Within r²SCAN+rVV10, the (100) Ge$_{3}$Se$_{4}$ surface (P2$_{1}$2$_{1}$2$_{1}$, no. 19) is found to have an E$_{surf}$ of 0.21 J/m2. The (101) surface of L10 FePt (P4/mmm) was studied in RPBE, where its hydrogen adsorption energy calculated with the RPBE functional equals -0.34 eV. CsPO3 (Pnma) was studied in r²SCAN, where its V/N equals 19.8 Å^3/atom. Within r²SCAN, interstitial C in Al8Ge (I4/mmm) is found to have a relaxation volume Ω$_{rel}$ of an interstitial carbon atom of 5.9 Å³ and a net cell magnetic moment change ΔM for one added C atom of 0.00 Bohr magnetons. Within r²SCAN+U, W$_{2}$Y$_{2}$O$_{7}$ (C2/m, no. 12) is found to have a volumetric mass density of 7.98 g/cm3 and an E$_{hull}$ (compound itself excluded from the hull) of 52 meV/atom. Mg8Hg3RuS12 (P1) was studied in HSEsol, where its computed band-gap energy equals 1.82 eV. Within r²SCAN, Ga$_{6}$Sr$_{4}$O$_{12}$Se (I$\bar{4}$3m, no. 217) is found to have a formation enthalpy of -2.41 eV atom⁻¹. MgNaSb (P4/nmm, no. 129) was studied in r²SCAN+rVV10, where its G equals 18 GPa and its Young modulus equals 46 GPa. Within r²SCAN, beta-mercuric chromate is found to have a computed band-gap energy of 1.76 eV. Ga$_{2}$GeS (I$\bar{4}$2d, no. 122) (carriers: electrons) was studied in HSE06, where its minimum direct CB1–CB2 splitting near the CBM (HSE06, up to 5 eV) equals 0.63 eV. the (211) CsCl-type AlDy surface was studied in r²SCAN, where its vacuum work function equals 3.18 eV. Within r²SCAN, PuNi2Ga (Pmma) is found to have a V/N of 16.2 Å^3/atom. Within r²SCAN, As at infinite dilution in CoMnGe$_{4}$ (I4/m, no. 87) is found to have an As solution enthalpy of 0.11 eV, an enthalpy of solution of As at saturation of 0.64 eV and a relaxation volume of the As solute of 1.3 Å³. Within r²SCAN+rVV10, Sr$_{3}$GeS$_{4}$ (R3m, no. 160) is found to have a net magnetic moment μ of 0.00 Bohr magnetons per atom. Experiment gives Ba2OTe (P4/nmm) a band gap of 2.93 eV (single crystal, optical absorption edge) and an optical gap of 2.93 eV (for light polarised perpendicular to c, at an unstated temperature, by optical absorption, on a thin flake of a single crystal). Within HSE06, Ba$_{2}$OTe (P4/nmm, no. 129) is found to have a computed E$_{g}$^dir of 2.61 eV and a computed band gap with SOC of 2.37 eV. Within r²SCAN, PtGeAs (P2/m, no. 10) is found to have a bulk elastic modulus of 133 GPa. Within HSE06, BiScO4 (P2/c) is found to have a formation enthalpy of -1.97 eV atom⁻¹. Within the study of a defect in HSE06 (with r²SCAN's lattice and size correction), a fluorine atom occupying an oxygen lattice site in CaGa$_{2}$O$_{4}$ (calcium gallate) (Pna2$_{1}$, no. 33) is found to have a depth of the defect donor level from the conduction band edge (HSE06 hybrid functional) of 0.77 eV, a defect acceptor charge transition level (CTL) relative to E$_{V}$ from the HSE06 hybrid functional of 4.16 eV and a HSE06 trap depth of the deepest defect level, relative to the nearest band edge of 0.77 eV. Within the study of doping limits (r²SCAN+rVV10, against HSE06's band edges), SnBi$_{2}$Te$_{4}$ (R$\bar{3}$m, no. 166) is found to have an E$_{C}$ − E$_{F}$ at the n-type doping limit of 0.29 eV and a p-type dopability limit above the valence band edge of 0.04 eV. AlSc$_{3}$B (Pm$\bar{3}$m, no. 221) was studied in r²SCAN, where its V/N equals 20.0 Å^3/atom. A neutral vacancy on the copper sublattice in CuIrHo (Imma, no. 74) (under copper-rich conditions) was studied in r²SCAN, where its formation enthalpy equals 1.69 eV. Ag2Al2TeSe3 (C2) was studied in r²SCAN+rVV10, where its formation enthalpy equals -0.62 eV atom⁻¹. the (211) kesterite-type copper magnesium tin selenide surface was studied in r²SCAN, where its E$_{surf}$ equals 0.48 J/m2. Zr26TiO54 (Fm-3m) was studied in r²SCAN, where its formation enthalpy equals -3.67 eV atom⁻¹.